Calculated properties

* LaMgAl [Imma, No. 74]: r²SCAN mean atomic volume 24.8 A^3/atom
* K2TlSbI6 [R3]: r²SCAN net magnetization 0.00 μ_B/atom
* Ta6AlGe [C2, No. 5]: PBE mean atomic volume 17.7 A^3/atom
* RbMn6As7O24 [P21/m, No. 11]: r2SCAN+U density 4.39 g/cm^3, formation energy with respect to competing phases -10 meV atom⁻¹
* KTl2CrO4 [Imm2, No. 44]: r2SCAN+U site magnetic moment (max.) 0.79 Bohr magnetons, spontaneous magnetization 0.07 T, magnitude of the spin polarisation of the Fermi-level density of states 100 %, energetic preference for ferromagnetism over the lowest-lying alternative ordering 0.0 meV per magnetic atom
* germanium oxide [R3, No. 146]: HSE06 calculated bandgap energy 5.79 eV; vs measured: GeO2 (rutile, P42/mnm): band gap 4.6 eV (single crystal, spectroscopic ellipsometry)
* BaGeH3 [C2/m, No. 12]: HSE06 mean atomic volume 17.6 A^3/atom
* AuTl3 [Pm-3m, No. 221]: r²SCAN density 12.64 g/cm^3, formation energy with respect to competing phases 108 meV atom⁻¹, cohesive energy 2.35 eV atom⁻¹, density of states at the Fermi energy 0.54 per eV per atom